Calculated properties

When CsMoNbTe4 (space group Pbcm, No. 57) is calculated with HSE06, the calculated lowest direct bandgap is 1.23 eV, the volumetric mass density is 6.06 g/cc and the formation energy with respect to competing phases is 1 meV per atom. When LaO6Rh3 (space group C2/m, No. 12) is calculated with HSE06, the calculated lowest direct bandgap is 3.46 eV. We ran HSE06 on B2BeCN4 (space group P1, No. 1) and found that its calculated lowest direct bandgap is 4.26 eV. When lithium metaborate (LiBO2) (space group Pbcm, No. 57) is calculated with HSE06, the calculated lowest direct bandgap is 7.82 eV. When LiBO2 (P21/c) is measured, the optical gap is 7.56 eV (vacuum-UV transmission cutoff). When C2SiTi (space group P3m1, No. 156) is calculated with r²SCAN, the calculated lowest direct bandgap is 0.54 eV. When gallium(III) nitride (GaN) (space group R3m, No. 160) is calculated with HSE06, the calculated lowest direct bandgap is 3.13 eV. When GaN (wurtzite, P63mc) is measured, the band gap is 3.4 eV (at Γ). When BeBPS (space group Pmn21) is calculated with HSE06, the calculated lowest direct bandgap is 3.02 eV, the volumetric mass density is 2.66 g/cc and the formation energy with respect to competing phases is 175 meV per atom. We ran r2SCAN+U on BaCo2O8P2 (space group R-3, No. 148) and found that its calculated lowest direct bandgap is 3.15 eV.